Calculated properties

r2SCAN run on AlNb6Pt (space group Pm-3, #200) finished: heat of formation = -0.36 eV per atom
r2SCAN run on Os3PtSb12Yb (space group R-3, #148) finished: heat of formation = -0.29 eV per atom
r2SCAN run on Al2CaO4 (space group P63mc, #186) finished: heat of formation = -3.14 eV per atom [measured: Al2CaO4 (P21/c): formation enthalpy -2320 kJ/mol (298 K, thermochemical tables)]
r2SCAN run on C2NNbTa2 (space group P63/mmc, #194) finished: heat of formation = -0.85 eV per atom
r2SCAN run on BaP10Si7 (space group P1, #1) finished: heat of formation = -0.37 eV per atom
r2SCAN run on Cu6MgZn5 (space group P3m1, #156) finished: heat of formation = -0.07 eV per atom
r2SCAN+rVV10 run on As2RuSb2 (space group P21/c, #14) finished: heat of formation = -0.06 eV per atom
r2SCAN+rVV10 run on As2PtSr4 (space group I-42d, #122) finished: heat of formation = -1.19 eV per atom
r2SCAN run on MnCo3 (space group R-3m) finished: heat of formation = -0.07 eV per atom
r2SCAN+D4 run on Ti2Zn2N (space group P-3m1) finished: heat of formation = -0.96 eV per atom
HSE06+D3 run on BaGeP2 (space group I-42d, #122) finished: heat of formation = -0.72 eV per atom
r2SCAN+rVV10 run on S3Si2 (space group R-3, #148) finished: heat of formation = -0.65 eV per atom
r2SCAN+rVV10 run on Cs4Ga4Hg3Te12Zn (space group C2/c, #15) finished: heat of formation = -0.68 eV per atom
r2SCAN run on BaGaKMgSe4 (space group I-4, #82) finished: heat of formation = -1.48 eV per atom
r2SCAN+rVV10 run on Cs4Hg3Mg3Te8 (space group C2, #5) finished: heat of formation = -0.93 eV per atom
r2SCAN+U run on Ba4Br6Fe4Hf2O16PbSr4 (space group P-4m2, #115) finished: heat of formation = -2.66 eV per atom